First-principles data

compound  space group  functional  remark  volume [Å³ per atom]  experiment
tetragonal Zr$_4$NbC$_4$  #87  r2SCAN meta-GGA  -  14.1  -
monoclinic Ni$_2$CuTe$_2$S$_4$  #8  r²SCAN+D3(BJ)  -  17.5  -
cubic Mg$_2$SiSe$_4$  #227  r2SCAN meta-GGA  -  22.1  -
tetragonal YZrBi  #129  DFT (PBEsol)  -  25.8  -
PtAg2Cu5  Cm  EAM (force field)  -  13.7  -
monoclinic Ir$_2$I$_5$Br  #8  rev-vdW-DF2  -  33.0  -
cubic Sc$_2$MgS$_4$  #227  DFT-LDA  -  20.6  volume = 21.43 Å³/atom (diffraction)
monoclinic Mg$_2$Au$_3$Ag$_4$  #12  DFT-LDA  -  16.5  -
MnCo2Ge  Fm-3m  MACE-MPA-0 (machine-learned potential)  -  11.8  -
monoclinic Sn$_2$GeSi  #6  DFT (PBEsol)  -  27.6  -
tetragonal ScRhAu$_2$  #139  r2SCAN meta-GGA  -  16.6  -
rhombohedral HfV$_2$MoO$_6$  #146  SevenNet-0 (machine-learned potential)  doubtful: it relaxed to a cell whose proportions differ from the given one's by over 8%  12.0  -
orthorhombic HfTiAuN  #63  r2SCAN meta-GGA  -  14.3  -
ZrNi6Pt2  Immm  r2SCAN meta-GGA  -  12.7  -
tetragonal Ta$_5$NbIn$_2$  #139  r2SCAN meta-GGA  -  18.7  -
hexagonal RbTe  #189  vdW-DF2  -  50.9  -
tetragonal LaYMg$_2$Cd$_4$  #123  r²SCAN+D3(BJ)  -  23.7  -
ordered Hg0.5Zn0.5Se0.125S0.125Te0.75  P1  N12  -  29.7  -
monoclinic Mg$_2$La$_8$In  #12  r²SCAN+SOC  -  34.4  -
cubic NaBaHgBi  #216  DFT (PBEsol)  -  32.1  -
orthorhombic MgIn$_2$Ga  #22  MACE-MPA-0 (machine-learned potential)  -  23.3  -
orthorhombic Sn$_6$SiGe$_3$  #44  r2SCAN meta-GGA  -  29.7  -
rhombohedral TlO$_3$Cl  #160  DFT (PBEsol)  -  17.1  -
tetragonal AuAlS$_2$  #84  DFT (PBEsol)  -  25.2  -